First-principles data

Nb2O5 (space group C2/m) / PBEsol / isotropic shear modulus μ (Hill approximation): 23.32 GPa / Young's modulus (Voigt–Reuss–Hill average): 62.16 GPa / Poisson's ratio (Hill): 0.333 / polycrystalline longitudinal sound velocity: 5.088 km s⁻¹ / shear sound speed (polycrystalline): 2.546 km s⁻¹ / θD^el: 327.4 K; vs observed: Nb2O5 (P2/m): shear modulus = 58.5 GPa (polycrystal, 295 K, sonic resonance), Poisson's ratio = 0.32 (polycrystal, 295 K, sonic resonance); Nb2O5 (phase not stated): Young's modulus = 180 GPa (298 K)
GaSe (space group Cm) / PET-MAD-S 1.6+D3(BJ) (machine-learned potential) / isotropic shear modulus μ (Hill approximation): 19.32 GPa / Young's modulus (Voigt–Reuss–Hill average): 48.37 GPa / Poisson's ratio (Hill): 0.252
Gd2Ge2O7 (space group C2/m) / SevenNet-0 (machine-learned potential) / isotropic shear modulus μ (Hill approximation): 40.38 GPa / Young's modulus (Voigt–Reuss–Hill average): 108.8 GPa / Poisson's ratio (Hill): 0.346 / polycrystalline longitudinal sound velocity: 5.460 km s⁻¹ / shear sound speed (polycrystalline): 2.646 km s⁻¹ / θD^el: 359.2 K
CaRu2O6 (space group P-31m) / MACE-MPA-0 (machine-learned potential) / isotropic shear modulus μ (Hill approximation): 29.87 GPa / Young's modulus (Voigt–Reuss–Hill average): 78.12 GPa / elastic stiffness constant C11: 165.1 GPa / elastic stiffness constant C12: 83.46 GPa / elastic stiffness constant C13: 41.18 GPa / elastic stiffness constant C33: 58.53 GPa
In2AlGaSe4 (space group P1) / PET-OMat-S (machine-learned potential) / isotropic shear modulus μ (Hill approximation): 7.61 GPa / Young's modulus (Voigt–Reuss–Hill average): 18.47 GPa / Γ-point frequency of the computational cell's topmost phonon branch: 366.6 1/cm / excess enthalpy over a mechanical mixture of P-1 InAlSe2 and P-1 InGaSe2: 0.918 meV atom⁻¹ / Poisson's ratio (Hill): 0.214 / polycrystalline longitudinal sound velocity: 2.146 km s⁻¹
MgHf4In5 (space group P4/mmm) / PET-OMAD-S (machine-learned potential) (remark: doubtful: the cell is unstable against strain in DFT) / isotropic shear modulus μ (Hill approximation): 24.23 GPa / Young's modulus (Voigt–Reuss–Hill average): 66.18 GPa / elastic stiffness constant C11: 123.9 GPa / elastic stiffness constant C12: 44.55 GPa / elastic stiffness constant C13: 66.85 GPa / elastic stiffness constant C33: 141.7 GPa
Ag2HgGeSe3Te (space group Cm) / PBEsol / isotropic shear modulus μ (Hill approximation): 14.22 GPa / Young's modulus (Voigt–Reuss–Hill average): 38.70 GPa / Poisson's ratio (Hill): 0.361 / polycrystalline longitudinal sound velocity: 3.160 km s⁻¹ / shear sound speed (polycrystalline): 1.473 km s⁻¹ / θD^el: 164.5 K
Zr3TiNb2Sb2 (space group I4mm) / PET-OMat-S (machine-learned potential) / isotropic shear modulus μ (Hill approximation): 46.00 GPa / Young's modulus (Voigt–Reuss–Hill average): 122.0 GPa / Γ-point frequency of the computational cell's topmost phonon branch: 215.1 1/cm / excess enthalpy over a mechanical mixture of P4/mmm Ti2NbSb and P4/mmm Zr2NbSb: 20.80 meV atom⁻¹ / Poisson's ratio (Hill): 0.326 / polycrystalline longitudinal sound velocity: 4.846 km s⁻¹
Tl2HfCl4IBr (space group Cm) / PET-OMat-S (machine-learned potential) (remark: doubtful: it relaxed to a cell whose proportions differ from the given one's by over 8%) / isotropic shear modulus μ (Hill approximation): 1.75 GPa / Young's modulus (Voigt–Reuss–Hill average): 4.69 GPa / Γ-point frequency of the computational cell's topmost phonon branch: 298.6 1/cm / excess enthalpy over a mechanical mixture of C2/m Tl2HfCl4Br2 and C2/m Tl2HfCl4I2: 0.444 meV atom⁻¹ / Poisson's ratio (Hill): 0.344 / polycrystalline longitudinal sound velocity: 1.222 km s⁻¹
Mg6GeO8 (space group Fm-3m) / MACE-MPA-0 (machine-learned potential) / isotropic shear modulus μ (Hill approximation): 94.79 GPa / Young's modulus (Voigt–Reuss–Hill average): 229.3 GPa / elastic stiffness constant C11: 228.1 GPa / elastic stiffness constant C12: 83.55 GPa / elastic stiffness constant C44: 113.6 GPa / Poisson's ratio (Hill): 0.210
InAl3As3Sb (space group Cm) / PET-MAD-S 1.6+D3(BJ) (machine-learned potential) / isotropic shear modulus μ (Hill approximation): 32.37 GPa / Young's modulus (Voigt–Reuss–Hill average): 82.60 GPa / Poisson's ratio (Hill): 0.276 / hardness (Vickers, empirical estimate): 4.887 GPa / polycrystalline longitudinal sound velocity: 4.850 km s⁻¹ / shear sound speed (polycrystalline): 2.698 km s⁻¹
Fe6AlSi5 (space group Immm) / PET-OMat-S (machine-learned potential) / isotropic shear modulus μ (Hill approximation): 130.4 GPa / Young's modulus (Voigt–Reuss–Hill average): 329.2 GPa / Poisson's ratio (Hill): 0.262 / polycrystalline longitudinal sound velocity: 7.858 km s⁻¹ / shear sound speed (polycrystalline): 4.462 km s⁻¹ / θD^el: 672.0 K
CaS2 (space group Immm) / HSE06 / isotropic shear modulus μ (Hill approximation): 15.53 GPa / Young's modulus (Voigt–Reuss–Hill average): 42.04 GPa / Poisson's ratio (Hill): 0.353 / polycrystalline longitudinal sound velocity: 5.283 km s⁻¹ / shear sound speed (polycrystalline): 2.517 km s⁻¹ / θD^el: 294.2 K
Sc2Ga4AlInO12 (space group C2) / MACE-MPA-0 (machine-learned potential) / isotropic shear modulus μ (Hill approximation): 68.41 GPa / Young's modulus (Voigt–Reuss–Hill average): 178.0 GPa / Γ-point frequency of the computational cell's topmost phonon branch: 699.1 1/cm / excess enthalpy over a mechanical mixture of C2/c ScGa2AlO6 and C2/c ScGa2InO6: 14.72 meV atom⁻¹ / Poisson's ratio (Hill): 0.301 / polycrystalline longitudinal sound velocity: 6.953 km s⁻¹
Sc4AsTeSe3 (space group Cm) / PET-OMAD-S (machine-learned potential) / isotropic shear modulus μ (Hill approximation): 40.35 GPa / Young's modulus (Voigt–Reuss–Hill average): 99.02 GPa / Γ-point frequency of the computational cell's topmost phonon branch: 269.3 1/cm / excess enthalpy over a mechanical mixture of I4/m Sc4AsSe4 and I4/m Sc4AsTe4: 19.33 meV atom⁻¹ / Poisson's ratio (Hill): 0.227 / polycrystalline longitudinal sound velocity: 4.755 km s⁻¹
LaZrPd2Sb2 (space group P-3m1) / PET-OMat-S (machine-learned potential) / isotropic shear modulus μ (Hill approximation): 36.65 GPa / Young's modulus (Voigt–Reuss–Hill average): 97.05 GPa / elastic stiffness constant C11: 173.1 GPa / elastic stiffness constant C12: 78.68 GPa / elastic stiffness constant C13: 65.19 GPa / elastic stiffness constant C33: 100.8 GPa